## Sr3Ca3CoCu2Al3 (Cm, #8)
HSE06 hybrid DFT results
cell volume per atom: 31.4 A^3/atom

## WNi4 (R-3m, #166), at the lattice parameters of WPd4
GGA-PBEsol results
calculated energy gap: 0.00 eV

## SrMgCu2Ge2 (P-3m1, #164), at the lattice parameters of SrMgZn2Ge2
PBEsol+D3 results
density of states within about 0.2 eV of the Fermi energy: 0.485 states/eV per atom

## Ca2V2O7 (P-1), -1.5% uniaxial strain along [010]
GGA-PBEsol results
static k value: 14.4

## MgAg2Cu (I4/mmm, #139)
r2SCAN+SOC results
E_f: -0.05 eV/atom

## TiWSi4 (F222, #22)
BEEF-vdW results
cell volume per atom: 13.8 A^3/atom

## SrZrP2O8 (C2/m)
r2SCAN+D3(BJ)-ATM results
remark: doubtful
harmonic average of the effective mass of holes over crystal directions: 5.465 m₀

## K2LiP (R3m, #160)
GGA-PBEsol results
remark: doubtful
cell volume per atom: 30.2 A^3/atom

## Na3TeF (Pm-3m), -2.4% biaxial strain in the (001) plane, other dimensions held
HSE12+SOC results
calculated direct gap Eg,dir: 3.712 eV
energy difference ΔE with respect to the unstrained lattice: 6.226 meV atom⁻¹
mean biaxial stress (tension positive): -2.167 GPa

## LiNbF6 (C2/m, #12)
PET-MAD-S 1.6 (machine-learned potential) results
min. optical phonon freq. at Γ (imag. as negative): -37.67 cm⁻¹

## TlLiMg3O4 (Cm)
HSE06 hybrid DFT results
E_f: -2.10 eV/atom

## Sc6CuAuIn4 (I4/mmm), +3% biaxial strain in the (001) plane
r2SCAN meta-GGA results
cell volume per atom: 21.3 A^3/atom

## Ti2ReB2 (P4/mbm, #127)
r2SCAN meta-GGA results
E_f: -0.91 eV/atom

## Ga4TeSeS2 (Cm), +2% biaxial strain in the (100) plane
PET-OMAD-S+D3(BJ) (machine-learned potential) results
cell volume per atom: 23.9 A^3/atom

## C2F4 (P2_1/c, #14)
HSE06+D3 results
remark: doubtful: two programs disagree under rVV10
b lattice parameter: 6.196 Å

## HfPt2Se5Te (P3m1), -0.8% biaxial strain in the (0001) plane
r2SCAN+D3(BJ) results
lattice parameter a: 3.746 Å
c-axis length: 17.44 Å
mass density: 8.546 g cm⁻³
mean nearest-neighbour (NN) spacing: 2.584 Å
d_min(Hf–first shell): 2.664 Å
longest Hf bond length in the first coordination shell: 2.670 Å

## Y2S3 (C2/c, #15)
r2SCAN meta-GGA results
cell volume per atom: 25.9 A^3/atom
observed: Y2S3 (P21/m): volume = 23.57 Å³/atom (293 K, diffraction)

## Nb4AsP3 (Cm)
HSE06 hybrid DFT results
cell volume per atom: 16.0 A^3/atom

## CaHgCl2 (R-3m, #166)
GGA-PBEsol results
min. optical phonon freq. at Γ (imag. as negative): 14.03 cm⁻¹
mean clamped-ion dielectric constant: 3.336
long-wavelength refractive index n∞ averaged over polarisation directions: 1.827
birefringence (ne − no): -0.144

## Cu3InC (Pm-3m, #221), at the lattice parameters of Ni3InC
GGA-PBEsol results
min. optical phonon freq. at Γ (imag. as negative): 64.22 cm⁻¹

## NbMoSe3Te (P3m1, #156)
DFT-LDA results
density of states within about 0.2 eV of the Fermi energy: 0.626 states/eV per atom
highest spin magnetic moment among all atomic sites: 0.000 μB

## delafossite CuInO2, +2.4% [11-20]/[1-100] shear strain
GGA-PBEsol results
min. optical phonon freq. at Γ (imag. as negative): 125.0 cm⁻¹

## Pb2ZnSn3Se6 (C2/m, #12)
MACE-MPA-0 (machine-learned potential) results
remark: without LO-TO splitting
ω_max(Γ): 249 cm⁻¹

## NbN2F4 (P-1, #2)
HSE06+D3(BJ) results
density of states within about 0.2 eV of the Fermi energy: 0.210 states/eV per atom